Sc4As3N in Pm-3m by r2SCAN-L → theoretical electronic band gap 0.00 eV
MnRh in Pm-3m by MS2 → V/N 13.7 Å³/atom; vs lab value: volume = 14.20 Å³/atom (diffraction)